## CdBaAsF [No. 129]
rev-vdW-DF2 results
hole effective mass (harmonic mean over directions): 0.359 m0

## AlSc₂N₃ [No. 12]
DFT-PBE results
atomic volume: 10.6 Å³/atom

## In2Ga2P2SbAs [Cm]
DFT (LDA) results
remark: doubtful: it includes the strain energy of another functional's geometry
total energy minus that of the Pm configuration in which 62% of pairs are unlike: 15.09 meV per atom

## TiO₂(B), uniaxial [010] strain of +1.5%
DFT-PBEsol results
lattice parameter a: 12.10 Å
unit-cell edge length b: 3.790 Å
c-axis lattice parameter: 6.513 Å
density ρ: 3.710 g/cm^3
average nearest-neighbour interatomic distance: 1.859 Å
d_min(Ti–first shell): 1.769 Å
experimental value: TiO2 (C2/m): a = 12.179, b = 3.741, c = 6.525 Å (powder, diffraction, on the paper's own axes); unstrained TiO2 (TiO2(B), monoclinic, C2/m): density 3.73 g/cm³

## Pd₂BaSb₂ [No. 123]
vdW-DF-C09 results
remark: without LO-TO splitting
highest phonon wavenumber at q = 0 (without LO–TO splitting): 191 cm⁻¹

## MnNiF4 [Cmmm], -2% biaxial strain in the (001) plane
DFT-PBEsol results
lattice parameter a: 6.539 Å
unit-cell edge length b: 6.588 Å
c-axis lattice parameter: 3.210 Å
density ρ: 4.554 g/cm^3
average nearest-neighbour interatomic distance: 1.991 Å
d_min(Ni–first shell): 1.968 Å

## ZnMnS₂ [No. 8], (001) biaxial strain, ε = -0.5%
PET-OMat-S (machine-learned potential) results
maximum zone-centre vibrational frequency of the computational cell: 306.7 cm⁻¹
energy difference ΔE with respect to the unstrained lattice: 0.384 meV per atom
average in-plane stress (σxx + σyy)/2 (tensile > 0): -0.585 GPa

## PdCoPt [No. 107], lattice fixed to that of FeCoPd
DFT-PBE results
magnetization M: 0.89 Bohr magnetons per atom

## open-framework Si (Si24), (001) biaxial strain, ε = -1.5%
DFT-PBE results
lattice parameter a: 3.799 Å
unit-cell edge length b: 10.60 Å
c-axis lattice parameter: 12.87 Å
density ρ: 2.159 g/cm^3
average nearest-neighbour interatomic distance: 2.331 Å
d_min(Si–first shell): 2.324 Å
experimental value: Si (Cmcm): a = 3.815, b = 10.684, c = 12.628 Å (single crystal, 100 K, single-crystal X-ray diffraction, on the paper's own axes); unstrained Si (Si24, Cmcm): density 2.163 g/cm³

## GaCu₂Ag [No. 123]
DFT (r2SCAN) results
DOS near EF (about ±0.2 eV): 0.250 states/eV per atom
mean Fermi velocity ⟨vF⟩: 11.03 10⁵ m/s

## Nb₃Ta₄C₇ [No. 166], (0001) biaxial strain, ε = -1%
PET-OMat-S (machine-learned potential) results
energy difference ΔE with respect to the unstrained lattice: 3.587 meV per atom
average in-plane stress (σxx + σyy)/2 (tensile > 0): -5.180 GPa

## Al₅Rh₂ [No. 194], (101̄0) biaxial strain, ε = +0.5%
PET-MAD-S 1.6 (machine-learned potential) results
atomic volume: 15.2 Å³/atom

## ordered Cd₀.₅Zn₀.₅S₀.₅Se₀.₅ [No. 25], (100) biaxial strain, ε = +1.5%
HSE06@PBE results
computed band gap: 1.76 eV
experimental value: Cd0.5Zn0.5S0.5Se0.5 (wurtzite, P63mc): band gap 2.43 eV (film, 300 K, optical transmission)

## CrHfN₂ [No. 164]
DFT (LDA) results
computed band gap: 0.00 eV

## ordered Mg₀.₅Zn₀.₅O [No. 156], (0001) biaxial strain, ε = +3%
DFT-PBE results
low-frequency dielectric constant: 8.6

## ordered Zr₀.₂₅Ti₀.₇₅O₂ [No. 10], (100) biaxial strain, ε = -1.5%
PET-OMAD-S (machine-learned potential) results
energy difference ΔE with respect to the unstrained lattice: 4.677 meV per atom
average in-plane stress (σxx + σyy)/2 (tensile > 0): -4.636 GPa

## CuCo [No. 187], (101̄0) biaxial strain, ε = -0.8%
CHGNet 0.3.0 (machine-learned potential) results
atomic volume: 11.3 Å³/atom

## HInO₂ [No. 31]
DFT (r2SCAN) results
density ρ: 6.115 g/cm^3
average nearest-neighbour interatomic distance: 1.434 Å
lattice parameter a: 3.294 Å
unit-cell edge length b: 4.603 Å
c-axis lattice parameter: 5.294 Å
average of the 6 shortest interatomic distances from the In site: 2.190 Å
experimental value: density 6.25 g/cm³ (X-ray density), a = 3.27, b = 4.56, c = 5.26 Å (diffraction, on the paper's own axes)

## Ba3Mo2O7 [I4/mmm]
PET-OMAD-S (machine-learned potential) results
lowest zone-centre optic mode frequency (negative when imaginary): 74.26 cm⁻¹

## Cu₂Ni₂Co [No. 160], at p = 10 GPa
PET-OMat-S (machine-learned potential) results
atomic volume: 10.6 Å³/atom

## InBP₂ [No. 187], lattice fixed to that of GaBP₂
DFT (LDA) results
computed band gap: 0.00 eV

## TaTi₃Si₃Ge [No. 6]
PET-OMat-S (machine-learned potential) results
remark: without LO-TO splitting
highest phonon wavenumber at q = 0 (without LO–TO splitting): 430 cm⁻¹

## TaSe₂, nanosheet
DFT-PBEsol results
average nearest-neighbour interatomic distance: 2.585 Å
thickness excluding van der Waals radii: 3.337 Å
lattice parameter a: 3.419 Å
average of the 6 shortest interatomic distances from the Ta site: 2.585 Å

## ordered SrHf₀.₅Ti₀.₅O₃ [No. 123], lattice fixed to that of Sr₂HfZrO₆
DFT-PBE results
average nearest-neighbour interatomic distance: 2.226 Å
average of the 6 shortest interatomic distances from the Ti site: 2.045 Å